SmPtSn (P-62m): calculated and measured properties

### Lattice constant a
| source | value | notes |
|---|---|---|
| DFT-PBEsol | 7.455 Å | calculated |
| measured | 7.501 Å | Guinier X-ray powder diffraction |

### Lattice constant c
| source | value | notes |
|---|---|---|
| DFT-PBEsol | 4.13 Å | calculated |
| measured | 4.076 Å | Guinier X-ray powder diffraction |